First-principles data

Ni3Se4O2 (R3)
functional: rVV10
mass density: 5.545 g/cc
average nearest-neighbor distance: 2.087 Å
lattice constant a: 6.284 Å
lattice constant c: 13.76 Å
mean O–neighbor distance (3 nearest neighbors): 1.836 Å
mean Se–neighbor distance (3 nearest neighbors): 2.493 Å

ZrTiAgIn (P4mm)
functional: HSE06
DOS within ~0.2 eV of E_F: 0.756 states/eV per atom
Fermi velocity averaged over the Fermi surface: 3.246 10⁵ m/s

K2SrSnTe4 (I-42m), +1.5% uniaxial strain along [100], other dimensions held
functional: PBEsol
elastic strain energy: 0.757 meV/atom
uniaxial tensile stress (negative in compression): 0.453 GPa

ScInN2 (P3m1), uniaxially strained by -4.5% along [1-100], zero transverse strain
functional: AM05
elastic strain energy: 22.14 meV/atom
uniaxial tensile stress (negative in compression): -10.46 GPa

beryllium acetylide (BeC2) (P42/mnm)
functional: HSE06+BSE
refractive index n at 589 nm with electron-hole interaction: 2.674

L12 HfIr3
functional: PBEsol
bulk elastic modulus: 311 GPa
measured: bulk modulus 297.9 GPa (sound velocity)

NbVB2 (Amm2)
functional: MACE-MPA-0 (machine-learned potential)
remark: without LO-TO splitting
ω_max(Γ): 685 cm-1

In2GaN3 (P3m1)
functional: PBE0
theoretical bandgap energy: 1.58 eV

MgZnSi2Sb3P (P1), ε_[001] = +0.8%, uniaxial
functional: HSE06
theoretical E_g (direct): 1.367 eV
elastic strain energy: 0.450 meV/atom
uniaxial tensile stress (negative in compression): 0.688 GPa

HfTaW4C4 (P2/m)
functional: r²SCAN
isotropic aggregate V_P: 5.785 km/s
polycrystalline transverse sound velocity: 3.108 km/s
Debye temperature derived from elastic moduli: 449.9 K

In2AlGaSe4 (C2), on the lattice of In2AlGaS4
functional: LDA
theoretical bandgap energy: 0.00 eV

beryllium telluride (BeTe) (F-43m), +0.75% [110]/[001] shear strain
functional: revPBE0
theoretical bandgap energy: 3.42 eV
measured: unstrained BeTe (zinc blende, F-43m): band gap 2.8 eV (300 K, indirect, optical reflection)